rhombohedral InGeTe₂ [R-3m], +3% equibiaxial strain in (0001); BEEF-vdW; V/N: 30.9 Å³/atom
hexagonal Al₅C₃N [P6₃mc], +2% equibiaxial strain in (0001); DFT-LDA; V/N: 11.5 Å³/atom; vs lab value: unstrained Al5C3N (P63mc): volume = 11.22 Å³/atom (diffraction)
hexagonal titanium arsenide [P6₃/mmc], 2.5 GPa; r2SCAN meta-GGA; V/N: 16.9 Å³/atom
monoclinic LaAuSO₂ [P2₁]; HSE12; V/N: 20.4 Å³/atom
Sc4Pd4AgAu3 [Imm2]; PET-MAD-S 1.6 (machine-learned potential); V/N: 17.6 Å³/atom
orthorhombic Ta₅Pt intermetallic [Cmmm]; MACE-MPA-0 (machine-learned potential); V/N: 17.6 Å³/atom
Heusler Co₂FeSn; DFT-LDA; V/N: 12.4 Å³/atom
rock-salt cadmium sulfide [Fm-3m], +1% strain applied along the [111] axis; MACE-MPA-0 (machine-learned potential); V/N: 20.9 Å³/atom; vs lab value: unstrained CdS (F-43m): volume = 24.81 Å³/atom (diffraction)
orthorhombic manganese sulfide [Cmc2₁]; r²SCANh; V/N: 21.9 Å³/atom; vs lab value: MnS (F-43m): volume = 21.95 Å³/atom (diffraction)
L12 Pt₃In [Pm-3m]; PET-MAD-S 1.6 (machine-learned potential); V/N: 16.2 Å³/atom; vs lab value: volume = 15.86 Å³/atom (diffraction)
cubic CuAg₃ intermetallic [Pm-3m]; WC; V/N: 15.6 Å³/atom
tetragonal Zr₄AuIn₃ intermetallic [P4/mmm]; SevenNet-l3i5 (machine-learned potential); V/N: 21.8 Å³/atom